Q: What does DFT-r2SCAN give for B6N5Sb (Pmm2)?
A: The density is 4.614 g/cc, the average nearest-neighbor distance ⟨dNN⟩ is 1.670 Å, the cell parameter a is 2.634 Å, the b is 9.263 Å, the c-axis lattice parameter is 3.785 Å and the mean Sb-site bond distance (CN = 4) is 2.306 Å.

Q: What does DFT-r2SCAN give for La2TiInO6 (R-3)?
A: The formation enthalpy is -3.12 eV/atom.

Q: What does DFT-r2SCAN give for RuCo2NiSi8 (P4/mmm) (+1% biaxial strain in the (001) plane)?
A: The cell parameter a is 5.399 Å, the c-axis lattice parameter is 5.454 Å, the density is 5.247 g/cc, the average nearest-neighbor distance ⟨dNN⟩ is 2.323 Å, the distance from nickel to the closest atom in its first coordination shell is 2.355 Å and the first-shell Ni bond distance (max.) is 2.355 Å.

Q: What does DFT-r2SCAN give for GaY2Ag (Fm-3m)?
A: The DOS near EF (about ±0.2 eV) is 0.606 states/eV per atom, the average band velocity magnitude at EF is 3.418 10⁵ m/s, the Hill shear modulus is 36.40 GPa, the E_VRH is 93.60 GPa, the C11 is 112.1 GPa and the C12 is 53.09 GPa.

Task: estimate the DFT-r2SCAN result for SrMg2H6 (P4/mmm) (at 8 GPa).
Answer: volumetric change -13.28 %

Q: What does DFT-HSE06 give for LiAuMoSe4 (I-4)?
A: The computed band-gap energy is 0.32 eV.

Q: What does HSE12s give for In3AlPNSb2 (Pm)?
A: The computed band-gap energy is 0.00 eV.

Task: estimate the r2SCAN+D3(BJ)-ATM result for InAlWO6 (P-31c) (+3% biaxial strain in the (0001) plane).
Answer: average volume per atom 11.2 Å^3/atom

Task: estimate the DFT-r2SCAN result for La3YIn4S12 (Pm) (remark: doubtful: the cell and its end members may not have kept one structure).
Answer: enthalpy of mixing ΔH_mix from the Pnma end members YInS3 and LaInS3 2.756 meV atom⁻¹

Task: estimate the DFT (LDA) result for tin(IV) sulfide (Fd-3m) (-3.6% uniaxial strain along [001]).
Answer: frequency of the lowest Γ-point optical mode (negative values denote imaginary frequencies) 57.28 cm^-1

Task: estimate the vdW-DF3-opt2 result for ScAlRu2 (Fm-3m).
Answer: average volume per atom 14.7 Å^3/atom

Task: estimate the PET-OMAD-S (machine-learned potential) result for orthorhombic NiGe (Pnma).
Answer: average volume per atom 13.1 Å^3/atom
Experimentally, NiGe (Pnma) has a volume of 13.40 Å³/atom (diffraction).

Task: estimate the rigid-ion Morse (force field) result for cubic stannic oxide (Pa-3) (+0.5% uniaxial strain along [111]).
Answer: strain energy 0.264 meV atom⁻¹ and σ (uniaxial, tension positive) 1.531 GPa

Task: estimate the DFT-HSE06 result for Cu2InGaS4 (I-4) (+3.6% shear strain between [001] and [110]).
Answer: computed band-gap energy 1.66 eV

Task: estimate the DFT-PBEsol result for ScInN2 (I41/amd) (+1.5% biaxial strain in the (001) plane).
Answer: strain energy 4.662 meV atom⁻¹ and average in-plane stress (tensile positive) 4.252 GPa

Task: estimate the PET-OMat-S+D3(BJ) (machine-learned potential) result for LiCuHfBr6 (R3) (+0.75% shear strain between [1-100] and [0001]).
Answer: frequency of the lowest Γ-point optical mode (negative values denote imaginary frequencies) 46.97 cm^-1